Simulation summary

According to GGA-PBEsol, zinc blende CdS (pressure: 8 GPa) has an average volume per atom of 22.4 A^3/atom. Experimentally, CdS (F-43m) at ambient pressure has a volume of 24.81 Å³/atom (diffraction).

At the r²SCAN level, wurtzite ZnS (No. 186) (wurtzite input cell) shows a lowest zone-center optical phonon frequency (negative if imaginary) of 71.91 cm⁻¹, a mean clamped-ion dielectric constant of 5.381, a direction-averaged n(0) of 2.320 and a signed birefringence (nε − nω) of 0.024. When ZnS (phase not stated) is measured, the electronic permittivity is 5.07 (square of refractive index, labelled sodium D line). When ZnS (sphalerite, F-43m) is measured, the refractive index is 2.37 (at 589 nm, mineral). When ZnS (wurtzite, P63mc) is measured, the size of the birefringence is 0.02.

According to PBE+D3(BJ), Sb2S3 (No. 166) (+0.5% isotropic strain within the (0001) plane) has an ε⊥ (normal to the (0001) plane) of -0.523 %.

According to GGA-PBE, MgZn4O5 (No. 160) has a harmonic mean of the directional hole effective masses of 0.554 m_0.